Computed values

Crystal  Symmetry  Case  Functional  V/N [Å3/atom]  expt.
monoclinic K2WO2F4  C2/m  -  r²SCAN  15.1  -
cubic Li3Pb  Fm-3m  under 3 GPa pressure  HSE06  16.8  Li3Pb (Fm-3m) at ambient pressure: volume 18.69 Å³/atom (diffraction)
orthorhombic CsPbBr3  Pnma  +2.4% uniaxial strain along [100]  r²SCAN  38.8  unstrained CsPbBr3 (Pnma): volume 39.66 Å³/atom (293 K, diffraction)
orthorhombic NbMo2Ru  Ama2  -  HSE06  15.6  -
B19 TiPd  -  +1.2% (100) biaxial strain  LDA  14.8  unstrained TiPd (Pm-3m): volume 16.08 Å³/atom (diffraction)
La3LuS6  P3m1  -  SCAN0  25.5  -
orthorhombic Sb2O5 (antimony pentoxide)  Fdd2  +1% (001) biaxial strain  r²SCAN  14.5  unstrained Sb2O5 (C2/c): volume 11.37 Å³/atom (diffraction)
SiC3  P31m  -  PBEsol  8.0  -